Calculated properties

At the PBEsol+SOC level, Mn2C (space group Pnnm) (+1.6% uniaxial strain along [010]) shows an electronic DOS in a window of about ±0.2 eV centered on the Fermi energy of 1.181 states/eV per atom, a largest local magnetic moment (spin contribution) of 1.619 μ_B and a largest orbital moment magnitude on any atom of 0.019 μ_B.

At the PBEsol level, CaCuOSe (space group P4/nmm) shows an electronic DOS in a window of about ±0.2 eV centered on the Fermi energy of 0.842 states/eV per atom.

At the HSE06+D3(BJ) level, MoS2 (space group P63mc) shows an electronic DOS in a window of about ±0.2 eV centered on the Fermi energy of 0.255 states/eV per atom.

At the LDA level, RuCo2Ni (space group Cm) (at 16 GPa) shows an electronic DOS in a window of about ±0.2 eV centered on the Fermi energy of 1.485 states/eV per atom, an average Fermi velocity of 2.431 10⁵ m/s, a spin polarization near the Fermi level of -12.54 % and a largest local magnetic moment (spin contribution) of 0.657 μ_B.

According to PBEsol+SOC, PtCo2PdNi4 (space group Pmmm) (-1% uniaxial strain along [100]) has an electronic DOS in a window of about ±0.2 eV centered on the Fermi energy of 1.437 states/eV per atom, a largest local magnetic moment (spin contribution) of 1.768 μ_B and a largest orbital moment magnitude on any atom of 0.105 μ_B.

According to r2SCAN, ZrTa6Nb2 (space group P-3m1) has an electronic DOS in a window of about ±0.2 eV centered on the Fermi energy of 1.352 states/eV per atom.

According to PBEsol, CrVZrN3 (space group P3m1) has an electronic DOS in a window of about ±0.2 eV centered on the Fermi energy of 0.475 states/eV per atom, a spin polarization near the Fermi level of -3.44 %, a largest local magnetic moment (spin contribution) of 2.239 μ_B, a magnetocrystalline anisotropy energy (MAE, easy axis positive) of 0.000 meV per atom, a magnetocrystalline anisotropy energy per unit volume (positive values favor an easy axis) of -0.002 MJ/m³ and an orbital magnetic moment of the most magnetic element of -0.024 μ_B.

At the PBEsol level, Cu2SnTe3 (space group Imm2) (at 1 GPa) shows an electronic DOS in a window of about ±0.2 eV centered on the Fermi energy of 0.142 states/eV per atom.

At the PBEsol level, Ba2Pt4In3Ga (space group P-4m2) (remark: doubtful) shows an electronic DOS in a window of about ±0.2 eV centered on the Fermi energy of 0.613 states/eV per atom.

At the HSE06 level, Sr2Pd3CdBi4 (space group P-4m2) (remark: doubtful) shows an electronic DOS in a window of about ±0.2 eV centered on the Fermi energy of 0.285 states/eV per atom.

According to r2SCAN, ordered Cr4In0.5Ga0.5 (space group P4/m) (+4.5% shear strain between [110] and [001]) has an electronic DOS in a window of about ±0.2 eV centered on the Fermi energy of 0.105 states/eV per atom and a largest local magnetic moment (spin contribution) of 2.347 μ_B.

According to r2SCAN+SOC, W2CrMn (space group Fm-3m) (on the lattice of Nb2CrMn) has an electronic DOS in a window of about ±0.2 eV centered on the Fermi energy of 0.765 states/eV per atom, a largest local magnetic moment (spin contribution) of 2.527 μ_B and a largest orbital moment magnitude on any atom of 0.049 μ_B.

According to LDA, RbPrS2 (space group R-3m) (-0.75% biaxial strain in the (0001) plane) has an electronic DOS in a window of about ±0.2 eV centered on the Fermi energy of 2.832 states/eV per atom, an average Fermi velocity of 0.327 10⁵ m/s, a spin polarization near the Fermi level of 100 % and a largest local magnetic moment (spin contribution) of 1.998 μ_B.

Measurements on EuCuAs (P63/mmc) find an ordered moment of 6.95 μB (for Eu, at 1.5 K, by neutron diffraction, on a powder). At the BEEF-vdW level, EuCuAs (space group P-62m) shows an electronic DOS in a window of about ±0.2 eV centered on the Fermi energy of 0.970 states/eV per atom, a spin polarization near the Fermi level of 95.94 % and a largest local magnetic moment (spin contribution) of 6.585 μ_B.

At the PBEsol level, SrPd2GaAl (space group I-4m2) shows an electronic DOS in a window of about ±0.2 eV centered on the Fermi energy of 0.499 states/eV per atom.

At the LDA level, YCuO3 (space group R-3c) shows an electronic DOS in a window of about ±0.2 eV centered on the Fermi energy of 0.245 states/eV per atom.

At the LDA level, Ru4ZnGa5 (space group P4/mmm) shows an electronic DOS in a window of about ±0.2 eV centered on the Fermi energy of 0.575 states/eV per atom.

At the PBEsol level, TiCoGe (space group P-62m) (+1.6% uniaxial strain along [0001]) shows an electronic DOS in a window of about ±0.2 eV centered on the Fermi energy of 0.781 states/eV per atom, a largest local magnetic moment (spin contribution) of 0.001 μ_B, an E_strain of 1.761 meV per atom and a uniaxial stress (+ tensile, − compressive) of 2.853 GPa.

According to r2SCAN-L, Hf5TaNbC3 (space group P3m1) has an electronic DOS in a window of about ±0.2 eV centered on the Fermi energy of 0.556 states/eV per atom.

At the vdW-DF-C09 level, RbKSc2P2O (space group I4mm) shows an electronic DOS in a window of about ±0.2 eV centered on the Fermi energy of 0.196 states/eV per atom.

At the PBEsol level, CuInSe2 (space group R-3m) shows an electronic DOS in a window of about ±0.2 eV centered on the Fermi energy of 0.506 states/eV per atom and an average Fermi velocity of 4.910 10⁵ m/s.

Experimentally, CoPt3 (Pm-3m) has an ordered moment of 1.64 μB (for Co, polarized neutron diffraction). According to r2SCAN, CoPt3 (space group P4/nmm) has an electronic DOS in a window of about ±0.2 eV centered on the Fermi energy of 1.176 states/eV per atom, a spin polarization near the Fermi level of -35.34 % and a largest local magnetic moment (spin contribution) of 2.137 μ_B.

According to r2SCAN, MgErCu2 (space group Fm-3m) (remark: not the ground state) has an electronic DOS in a window of about ±0.2 eV centered on the Fermi energy of 0.810 states/eV per atom, an average Fermi velocity of 4.525 10⁵ m/s, a spin polarization near the Fermi level of -14.41 %, a shear modulus (VRH average) of 27.59 GPa, a polycrystalline Young's modulus (Hill) of 73.72 GPa and an elastic stiffness coefficient c11 of 108.1 GPa.

At the PBEsol level, InGaPSb (space group P3m1) shows an electronic DOS in a window of about ±0.2 eV centered on the Fermi energy of 0.166 states/eV per atom and an average Fermi velocity of 3.410 10⁵ m/s.

According to r2SCAN, Y2Hf3N4 (space group P-3m1) has an electronic DOS in a window of about ±0.2 eV centered on the Fermi energy of 0.265 states/eV per atom.

According to LDA, IrRuZnGa (space group F-43m) (+1% biaxial strain in the (110) plane) has an electronic DOS in a window of about ±0.2 eV centered on the Fermi energy of 0.957 states/eV per atom and an average Fermi velocity of 4.267 10⁵ m/s.

According to HSE06, PdAl2 (space group Fm-3m) (at 4 GPa) has an electronic DOS in a window of about ±0.2 eV centered on the Fermi energy of 0.322 states/eV per atom and an average Fermi velocity of 12.56 10⁵ m/s.

At the r2SCAN level, La2CoRu2Ni (space group C2/m) (on the lattice of La2IrRu2Ni) shows an electronic DOS in a window of about ±0.2 eV centered on the Fermi energy of 0.723 states/eV per atom, a spin polarization near the Fermi level of -31.89 % and a largest local magnetic moment (spin contribution) of 1.565 μ_B.

According to WC, monoclinic NbTe2 has an electronic DOS in a window of about ±0.2 eV centered on the Fermi energy of 0.440 states/eV per atom.

At the PBEsol level, Ag7Ga2 (space group P-3m1) (+1% uniaxial strain along [0001]) shows an electronic DOS in a window of about ±0.2 eV centered on the Fermi energy of 0.267 states/eV per atom, an E_strain of 0.492 meV per atom and a uniaxial stress (+ tensile, − compressive) of 1.031 GPa.

According to GAM, Nb2MoPt (space group P4/mmm) has an electronic DOS in a window of about ±0.2 eV centered on the Fermi energy of 0.941 states/eV per atom and an average Fermi velocity of 3.699 10⁵ m/s.

At the SOGGA level, CeCu3B2 (space group P6/mmm) shows an electronic DOS in a window of about ±0.2 eV centered on the Fermi energy of 0.975 states/eV per atom.